1. Mg2CoAl3 [P63/mmc]: HISS+SOC density of states within about 0.4 eV of the Fermi level 0.341 states/eV per atom
2. AlZnLa [No. 44]: optB88-vdW density of states within about 0.4 eV of the Fermi level 0.621 states/eV per atom
3. SnGe7C4 [No. 156], +1% uniaxial strain along [11-20], other dimensions held: r²SCAN density of states within about 0.4 eV of the Fermi level 0.137 states/eV per atom, energy relative to the unstrained cell 0.942 meV/atom, uniaxial stress, positive in tension 1.957 GPa
4. NbTa4VC6 [No. 164]: WC density of states within about 0.4 eV of the Fermi level 0.377 states/eV per atom
5. Zn6Pd4ScZr [No. 107]: GGA-PBEsol density of states within about 0.4 eV of the Fermi level 0.542 states/eV per atom, highest zone-centre vibration of the computed cell 231.7 cm⁻¹, energy of mixing from ScPd2Zn3 and ZrPd2Zn3 in the P4mm structure 10.46 meV/atom
6. TiRu [P4/mmm]: LDA density of states within about 0.4 eV of the Fermi level 0.303 states/eV per atom
7. Mg6Ni3RhCo2 [No. 71], +2% biaxial strain in the (001) plane: HSE density of states within about 0.4 eV of the Fermi level 0.366 states/eV per atom, energy relative to the unstrained cell 6.390 meV/atom, mean in-plane stress, positive in tension 3.826 GPa
8. Cu3Rh2IrMg6 [No. 12], at 3 GPa: r2SCAN+SOC density of states within about 0.4 eV of the Fermi level 0.314 states/eV per atom
9. CsCl-type AgY: GGA-PBEsol density of states within about 0.4 eV of the Fermi level 0.808 states/eV per atom, shear modulus (Hill average) 32.40 GPa, Young's modulus (Hill average) 85.10 GPa, elastic constant C11 108.2 GPa, elastic constant C12 59.69 GPa, elastic constant C44 39.34 GPa [observed: C11 102.4 GPa (300 K, experiment quoted from Morris et al. 2004), C12 54 GPa (300 K, experiment quoted from Morris et al. 2004), C44 37.2 GPa (300 K, experiment quoted from Morris et al. 2004)]
10. CuNiSr2P2 [No. 38]: SCAN (remark: doubtful) density of states within about 0.4 eV of the Fermi level 0.372 states/eV per atom
11. Ru4Ni2Al3Ga3 [I4/mmm]: GGA-PBEsol density of states within about 0.4 eV of the Fermi level 0.582 states/eV per atom, shear modulus (Hill average) 99.23 GPa, Young's modulus (Hill average) 256.1 GPa, highest zone-centre vibration of the computed cell 326.0 cm⁻¹, energy of mixing from Ru2NiAl3 and Ru2NiGa3 in the P4/mmm structure -1.186 meV/atom, Poisson's ratio (Hill average) 0.290
12. Ta3ZrTi2N6 [P4/mmm]: GGA-PBEsol density of states within about 0.4 eV of the Fermi level 0.422 states/eV per atom
13. WSi5C6 [No. 21]: LDA density of states within about 0.4 eV of the Fermi level 0.397 states/eV per atom
14. Zn2CuPd [No. 59]: vdW-DF2 density of states within about 0.4 eV of the Fermi level 0.348 states/eV per atom
15. RuGe [No. 62]: rev-vdW-DF2 density of states within about 0.4 eV of the Fermi level 0.845 states/eV per atom, highest zone-centre vibration of the computed cell 260.2 cm⁻¹
16. SnPtSe4 [No. 12]: rVV10 density of states within about 0.4 eV of the Fermi level 0.193 states/eV per atom, highest zone-centre vibration of the computed cell 209.9 cm⁻¹
17. Pb3W4La2SiC2 [No. 107]: HISS density of states within about 0.4 eV of the Fermi level 0.331 states/eV per atom
18. TaNb3Pd4 [I4/mmm]: r²SCAN density of states within about 0.4 eV of the Fermi level 0.719 states/eV per atom, highest zone-centre vibration of the computed cell 237.8 cm⁻¹, energy of mixing from NbPd and TaPd in the P4/mmm structure -1.740 meV/atom
19. CuCaSb [No. 129]: r2SCAN+SOC density of states within about 0.4 eV of the Fermi level 0.123 states/eV per atom
20. NbMoS4 [Pm]: LDA density of states within about 0.4 eV of the Fermi level 0.541 states/eV per atom
21. Ag6Mg4SrBa [No. 191]: GGA-PBEsol density of states within about 0.4 eV of the Fermi level 0.472 states/eV per atom
22. TaCu2 [Fmmm]: r²SCAN density of states within about 0.4 eV of the Fermi level 0.715 states/eV per atom, highest zone-centre vibration of the computed cell 226.3 cm⁻¹
23. Pd3AlGa2O6 [C2/m]: GGA-PBEsol density of states within about 0.4 eV of the Fermi level 0.170 states/eV per atom, shear modulus (Hill average) 83.91 GPa, Young's modulus (Hill average) 219.8 GPa, highest zone-centre vibration of the computed cell 723.6 cm⁻¹, energy of mixing from PdGaO2 and PdAlO2 in the R-3m structure 4.143 meV/atom, Poisson's ratio (Hill average) 0.310
24. W4SnS3Se7 [No. 156], on the lattice of SnPt4S3Se7: rVV10 density of states within about 0.4 eV of the Fermi level 0.743 states/eV per atom
25. GaMn2Ta [No. 123]: MS0 (remark: doubtful: it relaxed to a cell whose proportions differ from the given one's by over 8%) density of states within about 0.4 eV of the Fermi level 0.396 states/eV per atom, spin polarisation near the Fermi level -71.27 %, largest spin moment on one atom 1.071 μB
26. L10 PdMn, -0.5% biaxial strain in the (001) plane: HSE density of states within about 0.4 eV of the Fermi level 0.239 states/eV per atom, highest zone-centre vibration of the computed cell 211.2 cm⁻¹, largest spin moment on one atom 4.512 μB, energy relative to the unstrained cell 0.387 meV/atom, mean in-plane stress, positive in tension -0.704 GPa [observed: unstrained PdMn (CuAuI type, P4/mmm): ordered moment 4.4 μB (for Mn, 298 K, neutron diffraction)]
27. La2CoNi5Cu4 [Cmmm]: WC density of states within about 0.4 eV of the Fermi level 0.820 states/eV per atom, spin polarisation near the Fermi level -30.31 %, largest spin moment on one atom 1.237 μB
28. SrY2Al9 [R-3m], on the lattice of LaY2Al9: WC density of states within about 0.4 eV of the Fermi level 0.466 states/eV per atom
29. RuV2 [No. 12]: HSE density of states within about 0.4 eV of the Fermi level 0.544 states/eV per atom
30. NbOsRh2 [C2/m]: r²SCAN density of states within about 0.4 eV of the Fermi level 0.669 states/eV per atom, highest zone-centre vibration of the computed cell 234.2 cm⁻¹
31. Rh3Y2Ge [No. 166]: HSE density of states within about 0.4 eV of the Fermi level 0.404 states/eV per atom
32. AlGa3N2Sb2 [No. 35]: r2SCAN-L density of states within about 0.4 eV of the Fermi level 0.243 states/eV per atom